AgGe$_4$Mn$_5$ in #38 by r2SCAN → E$_f$ -0.09 eV per atom
L12 Mn3Sb in Pm-3m by r2SCAN → E$_f$ -0.07 eV per atom
La$_2$NiS$_6$Sn in #14 by r2SCAN+rVV10 → E$_f$ -1.49 eV per atom
GeSe$_2$ in #26 by r2SCAN+rVV10 → E$_f$ -0.26 eV per atom [expt.: GeSe2 (phase not stated): formation enthalpy = -90 kJ/mol (298 K)]
AsB$_6$K$_2$Si in #166 by r2SCAN → E$_f$ -0.13 eV per atom
BaSi$_2$ in #11 by LAK → E$_f$ -0.29 eV per atom [expt.: BaSi2 (Pnma): formation enthalpy = -140 kJ/mol, or -0.484 eV/atom (powder, Knudsen effusion vapour pressures)]
Li$_{22}$PdTe$_{12}$ in #115 by r2SCAN → E$_f$ -1.11 eV per atom
MgMnFeS3 in P1 by r2SCAN+rVV10 → E$_f$ -1.07 eV per atom